SiGe [Imm2], -1.5% biaxial strain in the (001) plane by PET-OMat-S (machine-learned potential) -> cell volume per atom 22.7 Å³ per atom
Sc₂TaNbO₈ [No. 3], +2.4% uniaxial deformation along [100] by MACE-MPA-0 (machine-learned potential) -> cell volume per atom 12.1 Å³ per atom
TaMo₃S₂Te₆ [No. 187] by rev-vdW-DF2 -> cell volume per atom 23.6 Å³ per atom
KNbO₃ [No. 99], +0.8% uniaxial deformation along [100] by CHGNet 0.3.0+D3(BJ) (machine-learned potential) -> cell volume per atom 13.4 Å³ per atom; vs measured: unstrained KNbO3 (P4mm): volume 12.98 Å³/atom (diffraction)